Calculated properties

Crystal  Space group  Method  Result  observed
Ni3Ga  I4/mmm  r2SCAN  saturation magnetisation μ_0M_s 0.20 T; spin polarization at the Fermi level -72 %  Ni3Ga (Pm-3m): saturation moment per atom = 0.122 μB (doped with 1 at.% Fe; printed per Fe atom, magnetization)
In5 Ti6 Zn1  Cmmm  r2SCAN  saturation magnetisation μ_0M_s 0.074 T; spin polarization at the Fermi level 3 %  -
BiCoRhO6  P312  r²SCAN+U  saturation magnetisation μ_0M_s 0.16 T; spin polarization at the Fermi level -52 %  -
Y5AuSn3  P63/mcm  r2SCAN  saturation magnetisation μ_0M_s 0.059 T; spin polarization at the Fermi level 14 %  -
Ca2FeReO6  P21/c  r²SCAN+U  saturation magnetisation μ_0M_s 0.30 T  saturation moment per atom = 0.312 μB (polycrystal, 4 K, extraction magnetometry at 30 T)
La1 Na3 Pu2 Te6  C2/m  r²SCAN+rVV10  saturation magnetisation μ_0M_s 0.29 T  -
Ac1 Al1 I1  P$\bar{3}$m1  r²SCAN+rVV10  saturation magnetisation μ_0M_s 0.027 T; spin polarization at the Fermi level -40 %  -
Al2 Ca8 Ga1  C2/m  r2SCAN  saturation magnetisation μ_0M_s 0.027 T; spin polarization at the Fermi level 56 %  -
Cr5 Li1 Te8  F$\bar{4}$3m  r²SCAN+rVV10  saturation magnetisation μ_0M_s 0.47 T; spin polarization at the Fermi level 93 %  -
Sr2AmSbO6  P21/c  r2SCAN  saturation magnetisation μ_0M_s 0.48 T  -
Bi2 Sc6 Zn1  P$\bar{6}$2m  r2SCAN  saturation magnetisation μ_0M_s 0.33 T; spin polarization at the Fermi level 54 %  -
Pu3 Te4 Y1  Cmmm  r²SCAN+rVV10  saturation magnetisation μ_0M_s 0.28 T; spin polarization at the Fermi level 20 %  -
Ca1 F6 In1 V1  P312  r²SCAN+U  saturation magnetisation μ_0M_s 0.15 T  -
In1 Sr12 Zn5  Immm  r2SCAN  saturation magnetisation μ_0M_s 0.004 T; spin polarization at the Fermi level -5 %  -
As2 Mn1 Ru1  Pmn2$_{1}$  r2SCAN  saturation magnetisation μ_0M_s 0.59 T; spin polarization at the Fermi level 68 %  -
Ba2 Eu1 O6 U1  P2$_{1}$/c  r2SCAN  saturation magnetisation μ_0M_s 0.48 T; spin polarization at the Fermi level 100 %  -
Ce3 N5 Si1  I4/mcm  r2SCAN  saturation magnetisation μ_0M_s 0.097 T; spin polarization at the Fermi level 81 %  -
Mo1 Na1 O6 Sr3  C2/c  r²SCAN+U  saturation magnetisation μ_0M_s 0.074 T  -
Cr1 Ru6 Sc5  Immm  r2SCAN  saturation magnetisation μ_0M_s 0.086 T; spin polarization at the Fermi level 12 %  -
Fe8 Sc1 Y3  R3m  r2SCAN  saturation magnetisation μ_0M_s 0.88 T; spin polarization at the Fermi level -70 %  -
TiTaCrRu  P4mm  r2SCAN  saturation magnetisation μ_0M_s 0.15 T; spin polarization at the Fermi level -54 %  -
Sc2Zr  R32  r2SCAN  saturation magnetisation μ_0M_s 0.069 T; spin polarization at the Fermi level 28 %  -
Ba1 F11 Nb2  Ibam  r2SCAN  saturation magnetisation μ_0M_s 0.049 T; spin polarization at the Fermi level 100 %  -
Co3 Y5  I4/mcm  r2SCAN  saturation magnetisation μ_0M_s 0.066 T; spin polarization at the Fermi level -4 %  -
axinite-(Fe) (Ca$_{2}$FeAl$_{2}$HSi$_{4}$BO$_{16}$)  -  r²SCAN+U  saturation magnetisation μ_0M_s 0.16 T  -
In2 Pa1 Se4 Tl1  P2/m  r²SCAN+rVV10  saturation magnetisation μ_0M_s 0.041 T; spin polarization at the Fermi level 16 %  -
Li2 Mn5 O16 P4  P$\bar{1}$  r²SCAN+U  saturation magnetisation μ_0M_s 0.18 T  -
Mg3 Sc1 Y1  P$\bar{1}$  r2SCAN  saturation magnetisation μ_0M_s 0.046 T; spin polarization at the Fermi level 7 %  -
F5 H1 Mn1  C2/c  r²SCAN+U+rVV10  saturation magnetisation μ_0M_s 0.46 T  -
K4 O4 Pd1  I4/m  r2SCAN  saturation magnetisation μ_0M_s 0.14 T; spin polarization at the Fermi level -100 %  -
Mo1 Zr2  C2/m  r2SCAN  saturation magnetisation μ_0M_s 0.15 T; spin polarization at the Fermi level 5 %  -
Cr4 Cu1 Mg1 Se8  F$\bar{4}$3m  r2SCAN  saturation magnetisation μ_0M_s 0.44 T; spin polarization at the Fermi level 68 %  -